First-principles data

crystal & space group & theory & remark & calculated band gap [eV] & expt. \\
\hline
DySi3O & No. 164 & HSE06 & 4f levels left out & 1.24 & - \\
Cs2AlTiO3N & No. 146 & DD-RSH-CAM with spin-orbit coupling & - & 5.98 & - \\
CuSe & No. 216 & r2SCAN & - & 0.00 & - \\
ordered In0.5GaAl0.5BiSb & No. 42 & r2SCAN & - & 0.00 & - \\
MgP4 & No. 15 & r2SCAN+rVV10 & - & 1.12 & - \\
2H-CuScO2 & - & HSE06 & - & 3.67 & CuScO2 (phase not stated): optical gap 3.3 eV \\
Cs2SnI6 & No. 225 & HSE06 & - & 0.95 & - \\
ZnGeN2 & No. 33 & G0W0 with spin-orbit coupling & - & 3.19 & ZnGeN2 (beta-NaFeO2-type orthorhombic, Pna21): band gap 3.4 eV (powder, UV-vis diffuse reflectance) \\